According to r²SCAN, MoCo$_{2}$ (Immm, #71) (+2% biaxial strain in the (001) plane) has a lattice constant a of 2.648 Å, a lattice constant b of 3.731 Å, a lattice constant c of 7.668 Å, a density of 9.373 g/cm³, a mean distance to the nearest neighbour of 2.521 Å and a shortest distance from Co to its first shell of neighbours of 2.521 Å.
At the RPA@r²SCAN level, InCu (P6$_{3}$/mmc, #194) shows a formation energy of 0.03 eV/atom.
According to r²SCAN+D3(BJ), SrAgP (P63/mmc) has a volume of 22.9 Å³/atom. Experimentally, it has a volume of 23.09 Å³/atom (diffraction).
At the MS-PBEl level, CoIr$_{3}$Sb$_{4}$Se$_{4}$ (R3, #146) shows a formation energy of -0.39 eV/atom.
According to r²SCAN, MgZn$_{8}$ (I4/mmm, #139) has a volume of 14.9 Å³/atom.
According to GGA-PBEsol, CdMgS$_{2}$ (Pmn2$_{1}$, #31) (remark: without LO-TO splitting) has a highest zone-center phonon frequency of 347 cm-1.
At the GGA-PBEsol level, RhCu$_{5}$ (P2/m, #10) shows a density of states within about 0.4 eV of the Fermi level of 0.583 states/eV per atom.
According to GW (G₀W₀@HSE06), Sr3SiO5 (P-43m) has a calculated band gap of 5.32 eV.
At the PBEsol on HSE06 bands + SOC level, SiC (Imm2, #44) (at 8 GPa) (remark: doubtful) shows a hole mobility at 300 K (mean over directions) of 778.3 cm²/(V s). In experiments on SiC (phase not stated) at ambient pressure, the hole mobility is 40 cm²/(V s) (single crystal, 300 K).
According to r²SCAN, In3GaO6 (R3) (remark: without LO-TO splitting) has a highest zone-center phonon frequency of 632 cm-1.
According to optB88-vdW, La2CoCuC (P4/mmm) has a density of states within about 0.2 eV of the Fermi level of 0.576 states/eV per atom.
At the BEEF-vdW level, Ga2Sc2AlN5 (R3m) shows a calculated smallest direct gap of 1.490 eV.
According to r²SCAN+D3(BJ)-ATM+SOC, L12 HfPt$_{3}$ (Pm-3m, #221) (-0.75% biaxial strain in the (001) plane) has a density of states within about 0.2 eV of the Fermi level of 0.052 states/eV per atom, an energy relative to the unstrained cell of 2.267 meV/atom and a mean in-plane stress, positive in tension of -3.083 GPa.
According to r²SCAN+D3(BJ), rhombohedral InSe (-2.4% uniaxial strain along [11-20]) has a calculated smallest direct gap of 0.980 eV. Measurements on unstrained InSe (rhombohedral, R3m) find a smallest direct gap of 1.35 eV.
According to evGW@r²SCAN, ZrAuIn (F-43m, #216) has a calculated band gap of 0.64 eV.
According to r²SCAN, LiNbO3-type LiTaO$_{3}$ (+1.6% biaxial strain in the (10-10) plane, other dimensions held) has a static dielectric constant of 38.4. Experimentally, unstrained LiTaO3 (R3c) has a static permittivity of 43 (298 K).
At the PET-OMat-S (machine-learned potential) level, Mg$_{3}$Cu$_{2}$ZnSi$_{2}$ (P3m1, #156) shows a formation energy of -0.02 eV/atom.
According to r²SCAN+D3(BJ), Sb4Se4I3Cl (Cm) has a calculated band gap of 0.83 eV.
At the GGA-PBEsol level, MoRuRhSi (I4/mmm, #139) (remark: doubtful: the cell and its end members may not have kept one structure) shows an energy of mixing from MoRu2Si and MoRh2Si in the P4/mmm structure of -27.68 meV/atom.
At the SevenNet-0 (machine-learned potential) level, Y$_{3}$Zn$_{2}$Ga (P4/mmm, #123) shows a bulk modulus of 63 GPa.
At the rVV10 level, MoVS$_{2}$Se$_{2}$ (P3m1, #156) (at 4 GPa) (remark: without LO-TO splitting) shows a highest zone-center phonon frequency of 414 cm-1.
According to DFT-LDA, Ba$_{2}$BN$_{2}$H (R-3m, #166) has a hole mass (harmonic mean over directions) of 0.941 m_e.
At the mBEEF level, Pb2Sn2Se3Te (Pmmm) shows a volume of 29.6 Å³/atom.
At the HSE level, YZn2Ge (P4/mmm) shows a volume of 19.0 Å³/atom.
According to DFT-LDA, L12 PtPd$_{3}$ (-2% biaxial strain in the (001) plane) (remark: doubtful) has a mean Fermi velocity of 2.573 10⁵ m/s.
According to vdW-DF-cx, Mg$_{3}$Ca (Fm-3m, #225) has a calculated band gap of 0.00 eV.
At the r²SCAN level, GaAl$_{2}$N$_{3}$ (P6$_{3}$mc, #186) (at 12 GPa) shows a volume of 10.2 Å³/atom.
At the GGA-PBEsol level, Sc$_{2}$InC (R-3m, #166) (remark: without LO-TO splitting) shows a highest zone-center phonon frequency of 503 cm-1.
At the HSE level, Ru$_{2}$Co (C2/c, #15) (remark: doubtful: the cell isn't fully relaxed) shows a calculated band gap of 0.00 eV.
At the r²SCAN level, Pb$_{7}$STe$_{6}$ (R-3m, #166) shows a lattice constant a of 4.564 Å, a lattice constant c of 78.17 Å, a density of 7.942 g/cm³ and a mean distance to the nearest neighbour of 3.212 Å.
At the LDA+SOC level, Pt$_{5}$Cd (P4/mmm, #123) shows a calculated band gap of 0.00 eV.
At the GGA-PBEsol level, ScOBr (P4/nmm, #129) shows a calculated smallest direct gap of 3.659 eV.